{"compound": "AlBN2", "space_group": "Cm", "system": "-0.5% biaxial strain in the (010) plane", "method": "rev-vdW-DF2", "maximum first-shell bond length around aluminum [Å]": 2.118, "relative change in the (010) interplanar spacing [%]": 0.113}
{"compound": "Ti6IrBi", "space_group": "Pm-3", "method": "PBEsol", "ν_VRH": 0.341, "isotropic aggregate VP [km/s]": 4.980, "transverse sound velocity vt of the polycrystalline aggregate [km/s]": 2.446, "Debye temperature from elastic constants [K]": 321.4}
{"compound": "HfVZnGa", "space_group": "F222", "method": "WC", "electronic density of states near the Fermi level (within about 0.4 eV) [states/eV per atom]": 0.722}
{"compound": "SrPdAg4", "space_group": "P-6m2", "system": "-2% (10-10) biaxial strain", "method": "HSE06", "calculated electronic band gap [eV]": 0.00}
{"compound": "LaAl2C2", "space_group": "P-3m1", "method": "PET-MAD-S 1.6 (machine-learned potential)", "lowest Γ-point phonon frequency excluding acoustic modes (imaginary reported as negative) [cm^-1]": 165.8}
{"compound": "tetragonal SrTiO3", "space_group": "I4/mcm", "system": "+2.4% shear strain between [110] and [001]", "method": "PET-MAD-S 1.6 (machine-learned potential)", "E_strained − E_unstrained [meV atom⁻¹]": 1.964, "σ_shear [GPa]": 2.473}
{"compound": "AgAl2S3I", "space_group": "Cm", "method": "PBEsol", "calculated electronic band gap [eV]": 1.74}
{"compound": "MgTi2Sn", "space_group": "P4/mmm", "method": "rMS-RPBEl", "electronic density of states near the Fermi level (within about 0.2 eV) [states/eV per atom]": 0.952, "mean magnitude of the group velocity on the Fermi surface [10⁵ m/s]": 3.192}
{"compound": "ZrPt2S2Te4", "space_group": "P3m1", "system": "+1.5% biaxial strain in the (0001) plane", "method": "BEEF-vdW", "electronic density of states near the Fermi level (within about 0.2 eV) [states/eV per atom]": 0.452, "E_strained − E_unstrained [meV atom⁻¹]": 2.981, "mean in-plane stress σ∥ (positive = tensile) [GPa]": 1.169}
{"compound": "Fe6BSi2", "space_group": "P-62m", "method": "HISS", "atomic volume [Å^3/atom]": 11.0}
{"compound": "CaMgCd2O4", "space_group": "Cmmm", "method": "HSE06", "E_f [eV atom⁻¹]": -1.92}
{"compound": "Zr2Ru", "space_group": "I4/mmm", "method": "PBEsol", "directionally averaged resistivity–mean free path product [10⁻¹⁶ Ω m²]": 9.562, "in-plane ρλ product [10⁻¹⁶ Ω m²]": 7.684, "out-of-plane (c-axis) ρλ product [10⁻¹⁶ Ω m²]": 18.70, "ν_VRH": 0.309, "isotropic aggregate VP [km/s]": 5.284, "transverse sound velocity vt of the polycrystalline aggregate [km/s]": 2.777}
{"compound": "K2RuO2Cl4", "space_group": "I4/mmm", "method": "r2SCAN", "calculated density [g/cc]": 2.763, "nearest-neighbor distance averaged over all atoms [Å]": 2.370, "lattice parameter along the a axis [Å]": 7.070, "cell parameter along the c axis [Å]": 8.491, "average distance from K to its 12 nearest neighbors [Å]": 3.373}
{"compound": "Hf3NbCN3", "space_group": "P4/mmm", "method": "r2SCAN", "electronic density of states near the Fermi level (within about 0.2 eV) [states/eV per atom]": 0.314}
{"compound": "Ag2LiGaF6", "space_group": "Fm-3m", "system": "lattice parameters set to K2LiGaF6 values", "method": "DD-r2SCANH", "calculated minimum direct energy gap [eV]": 7.215}
{"compound": "MgAl2O4", "space_group": "Cmcm", "system": "+0.75% uniaxial deformation along [100]", "method": "OFR2", "E_strained − E_unstrained [meV atom⁻¹]": 0.624, "axial stress under uniaxial loading (tensile positive) [GPa]": 3.456}
{"compound": "CaCoPtO6", "space_group": "P312", "method": "HSE06", "remark": "doubtful: the run may have ended in a false, metastable or unconverged electronic or spin state", "E_f [eV atom⁻¹]": -1.01}
{"compound": "TaRh3", "space_group": "P63/mmc", "method": "LAK", "atomic volume [Å^3/atom]": 15.1, "measured": "TaRh3 (Pm-3m): volume 14.38 Å³/atom (diffraction)"}
{"compound": "ordered In0.5Ga0.5As0.25Sb0.75", "space_group": "Pmm2", "method": "r2SCAN", "remark": "without LO-TO splitting", "highest phonon wavenumber at q = 0 (without LO–TO splitting) [cm^-1]": 224}
{"compound": "BaSn2Te3", "space_group": "P-3m1", "method": "rVV10+SOC", "lowest Γ-point phonon frequency excluding acoustic modes (imaginary reported as negative) [cm^-1]": 22.07}
{"compound": "HgZnTe2", "space_group": "I-42d", "system": "at 4.5 GPa", "method": "Stillinger-Weber (force field)", "atomic volume [Å^3/atom]": 28.5}
{"compound": "Ba4SbTe2Br", "space_group": "I4/mmm", "method": "r2SCAN+D3(BJ)", "remark": "without LO-TO splitting", "highest phonon wavenumber at q = 0 (without LO–TO splitting) [cm^-1]": 117}
{"compound": "InB3AsSb3", "space_group": "P3m1", "method": "vdW-DF-C09", "atomic volume [Å^3/atom]": 20.9}
{"compound": "Fe3PbGe2", "space_group": "P-6m2", "method": "AM05", "remark": "doubtful: it includes the strain energy of another functional's geometry", "E_f [eV atom⁻¹]": 0.13}